First-principles data

AlSrLiF6 (LiSAF) / rVV10 / a-axis lattice constant: 5.108 Å / unit cell dimension c: 10.309 Å [expt.: a = 5.084, c = 10.21 Å (LiCaAlF6 type)]
Ba2SmInTe5 (Cmc21) / r2SCAN+D3 / a-axis lattice constant: 4.570 Å / lattice parameter b: 20.339 Å / unit cell dimension c: 14.207 Å [expt.: a = 4.535, b = 20.151, c = 14.086 Å (153 K, diffraction, on the paper's own axes)]